Simulation summary

Formula & Space group & System & Method & Remark & Result & measured \\
\hline
Mo$_{6}$Ta$_{2}$Ti & P$\bar{3}$1m, trigonal & - & PET-MAD-S 1.6 (machine-learned potential) & - & ΔH$_{f}$ -0.13 eV atom⁻¹ & - \\
Sn2PtSe6 & C2/m & - & r²SCAN+D3(BJ) & - & average volume per atom 24.6 Å^3/atom & - \\
Sc$_{10}$Ge$_{4}$N$_{3}$ & I4/mmm, tetragonal & S$_{N}$ center (site 1 of 2), 1-in-6 replacement & BEEF-vdW & doubtful: it includes the strain energy of another functional's geometry & ΔE$_{sub}$ 2.51 eV & - \\
chalcopyrite AlAgTe$_{2}$ & - & W$_{Ag}$ center, 1-in-8 replacement & PBEsol & doubtful: a missing or small moment may come from starting with too little spin, or none & net magnetic moment of the simulation cell (spin only) 0.991 μB; largest atomic spin magnetic moment 0.418 μB & - \\
Nb$_{4}$Ta$_{2}$CN$_{5}$ & C2/m, monoclinic & C$_{N}$[0] center (next to 5 Nb and 1 Ta), simulation box of 36 atoms & r2SCAN & - & average nearest-neighbor outward relaxation at the defect site -0.008 Å; maximum atomic displacement in the host lattice 0.014 Å & - \\
alpha-PbO2-type TiO$_{2}$ & - & Zr$_{Ti}$ center, 1-in-16 replacement & HSE06 & - & calculated maximum bandgap in the neighbourhood of the Fermi energy 4.266 eV; calculated energy gap between occupied and unoccupied states 4.266 eV & TiO2 (Pbcn): band gap = 3.18 eV (powder, nanostructure, valence-loss EELS and UV-VIS diffuse reflectance) \\
Al$_{4}$NiCo$_{2}$Ru & P4/mmm, tetragonal & V$_{Ru}$[0] center, 32-atom supercell, elemental reference states & r2SCAN & - & energy of formation 2.23 eV & - \\
(101)-oriented AgPt$_{4}$ surface & I4/m, tetragonal & 9.9-Å-thick slab & PBEsol & - & DOS within ~0.2 eV of E$_{F}$ 1.551 states/eV per atom & - \\
MoFr$_{2}$OCl$_{5}$ & I4mm, tetragonal & - & r2SCAN & - & magnetic moment 0.11 μB/atom & - \\
(11$\bar{2}$0)-oriented Hf$_{6}$NO surface & R$\bar{3}$, rhombohedral & 11.0-Å-thick slab & HISS & - & workfunction 3.34 eV & - \\
SnSb3 & R-3m & (0001) surface, 11.0 Å film & r²SCAN-L & doubtful: it includes the strain energy of another functional's geometry & surface energy σ 0.22 J/m^2 & - \\
Li$_{3}$K$_{2}$Br$_{5}$ & C2/m, monoclinic & - & HISS & - & calculated minimum direct band gap 6.200 eV & - \\
Ni$_{2}$Mn$_{3}$ & P4/mmm, tetragonal & - & LDA & - & DOS within ~0.2 eV of E$_{F}$ 0.777 states/eV per atom; near-E$_{F}$ spin polarization -46.04 %; largest atomic spin magnetic moment 3.719 μB & - \\
SnGaMg$_{5}$ & P4/mmm, tetragonal & Zn$_{Ga}$ center, 1-in-8 replacement & HSE06 & doubtful: it includes the strain energy of another functional's geometry & ΔE$_{sub}$ 0.35 eV & - \\
(010)-oriented Ni$_{2}$MgAs surface & Cmcm, orthorhombic & 4.8-Å-thick slab & PBEsol & - & DOS within ~0.2 eV of E$_{F}$ 0.525 states/eV per atom & - \\
CuYMg & P$\bar{6}$2m, hexagonal & - & HSEsol & - & average volume per atom 21.1 Å^3/atom & - \\
Hf$_{4}$O$_{3}$N$_{2}$ & C2/m, monoclinic & - & MACE-MPA-0 (machine-learned potential) & - & ΔH$_{f}$ -2.39 eV atom⁻¹ & - \\
FeMn$_{3}$C$_{4}$ & Pmm2, orthorhombic & - & r2SCAN & - & DOS within ~0.4 eV of E$_{F}$ 0.580 states/eV per atom; near-E$_{F}$ spin polarization -9.50 %; shear modulus (VRH average) 67.15 GPa; Young's modulus E in the Hill approximation 174.1 GPa; largest atomic spin magnetic moment 2.444 μB; ν (Hill average) 0.296 & - \\
TiV5Sb2 & P-4m2 & - & HSEsol & - & DOS within ~0.4 eV of E$_{F}$ 0.638 states/eV per atom & - \\
Y2ZnAuAl4 & Pm & - & r2SCAN & - & unit-cell parameter a 4.380 Å; lattice parameter b 6.776 Å; lattice constant c 5.611 Å; ρ 5.939 g/cm^3; average nearest-neighbor distance 2.742 Å; mean nearest-neighbour (NN) distance of zinc for a coordination number of 9 2.816 Å & - \\
(11$\bar{2}$0)-oriented Ga$_{2}$NiBa surface & R$\bar{3}$m, rhombohedral & 4.1-Å-thick slab & SevenNet-0 (machine-learned potential) & - & surface energy σ 0.72 J/m^2 & - \\
TlAl$_{11}$Mn$_{6}$ & C2/m, monoclinic & closely spaced dopants & HSE03 & not the ground state & DOS within ~0.4 eV of E$_{F}$ 0.429 states/eV per atom; near-E$_{F}$ spin polarization -25.25 %; net magnetic moment of the simulation cell (spin only) 38.48 μB; largest atomic spin magnetic moment 3.720 μB & - \\
LaTaO4 & I41/a & - & HSE06 & - & calculated VBM–CBM gap 6.35 eV & - \\
(10$\bar{1}$0)-oriented AuPd$_{2}$Ba surface & R$\bar{3}$m, rhombohedral & 4.0-Å-thick slab & HSE06 & doubtful: it includes the strain energy of another functional's geometry & surface energy σ 0.90 J/m^2 & - \\